Task: estimate the r2SCAN+rVV10 result for Tl2K3Cl5 (P4/mmm, No. 123).
Answer: computed energy band gap 3.42 eV

Q: What does G0W0 with spin-orbit coupling give for SnBaK2Te4 (I-42m, No. 121)?
A: The computed energy band gap is 1.98 eV.

Q: What does DD-r2SCANH with spin-orbit coupling give for dolomite-type BaSnB2O6?
A: The computed energy band gap is 7.73 eV.

Q: What does GW (G₀W₀@r2SCAN) give for matlockite-type SrClF?
A: The computed energy band gap is 9.29 eV.

Q: What does r2SCAN meta-GGA give for AuCu3-type Sn3La?
A: The computed energy band gap is 0.00 eV.
Experiment gives it a band gap of 0 eV (a metal, no gap).

Task: estimate the HSE06 hybrid DFT result for UGa2O6 (P-31m, No. 162).
Answer: computed energy band gap 3.15 eV

Task: estimate the r2SCAN meta-GGA result for Pd2K3H3 (R-3m, No. 166).
Answer: computed energy band gap 0.00 eV

Q: What does GW (G₀W₀@r2SCAN) give for LiSrP (P63/mmc) (start: r²SCAN)?
A: The computed energy band gap is 2.51 eV.

Q: What does DD-r2SCANH with spin-orbit coupling give for SrSbS2Cl (Pnma, No. 62)?
A: The computed energy band gap is 2.60 eV.

Task: estimate the r2SCAN+rVV10 result for Y3C (C2/m, No. 12).
Answer: computed energy band gap 0.00 eV

Q: What does r2SCAN meta-GGA give for Li3Pd2Au (P-3m1)?
A: The computed energy band gap is 0.00 eV.

Task: estimate the r2SCAN meta-GGA result for Al2Pd2Sr (I4/mmm, No. 139).
Answer: computed energy band gap 0.00 eV

Task: estimate the r2SCAN meta-GGA result for VMoO6H (P1, No. 1).
Answer: computed energy band gap 1.96 eV

Task: estimate the r2SCAN+rVV10 result for NaBO2 (P2_1, No. 4).
Answer: computed energy band gap 5.78 eV

Q: What does HSE06 hybrid DFT give for Zn2MgPbTe4 (R3m, No. 160)?
A: The computed energy band gap is 2.11 eV.

Task: estimate the HSE06 hybrid DFT result for BaSrMg2S4 (Cm).
Answer: computed energy band gap 3.49 eV

Task: estimate the GW (G₀W₀@r2SCAN) result for SnMgF4 (P-1, No. 2) (start: r²SCAN).
Answer: computed energy band gap 6.20 eV

Task: estimate the r2SCAN+rVV10 result for Ba2VN3 (Cmce).
Answer: computed energy band gap 1.80 eV

Task: estimate the HSE06 hybrid DFT result for PbCaBa2F8 (P4/mmm, No. 123).
Answer: computed energy band gap 5.95 eV

Q: What does HSE06 hybrid DFT give for CaSnN2 (R-3m)?
A: The computed energy band gap is 2.84 eV.
When it is measured, the band gap is 2.3 eV (UV-vis diffuse reflectance).

Q: What does r2SCAN meta-GGA give for Th2YO (P-3m1, No. 164)?
A: The computed energy band gap is 0.00 eV.

Task: estimate the vdW-DF-cx result for InNbO2Cl2 (Amm2).
Answer: computed energy band gap 1.69 eV

Task: estimate the r2SCAN meta-GGA result for Cu2KSi (R-3m, No. 166).
Answer: computed energy band gap 0.00 eV

Task: estimate the DD-r2SCANH with spin-orbit coupling result for SnCs2Cl4 (Aea2, No. 41).
Answer: computed energy band gap 4.69 eV

Task: estimate the G0W0 with spin-orbit coupling result for CdLi4P2 (R3m, No. 160).
Answer: computed energy band gap 2.02 eV

Q: What does HSE06 hybrid DFT give for Al2GeS4 (P-3m1, No. 164)?
A: The computed energy band gap is 1.93 eV.

Task: estimate the B3LYP result for W2BeMgN4 (R3m, No. 160).
Answer: computed energy band gap 0.84 eV

Q: What does r2SCAN meta-GGA give for ReScC2 (R3m, No. 160)?
A: The computed energy band gap is 0.00 eV.

Q: What does HSE06 hybrid DFT give for BiAgLu2Te2 (P-3m1, No. 164)?
A: The computed energy band gap is 0.43 eV.

Q: What does HSE06 hybrid DFT give for ScVO2(SeO3)2 (P21/c)?
A: The computed energy band gap is 4.12 eV.

Q: What does r2SCAN meta-GGA give for BaSnS3 (Pnma)?
A: The computed energy band gap is 1.19 eV.

Task: estimate the HSE06 hybrid DFT result for rhombohedral CsGeBr3 (R3m).
Answer: computed energy band gap 1.31 eV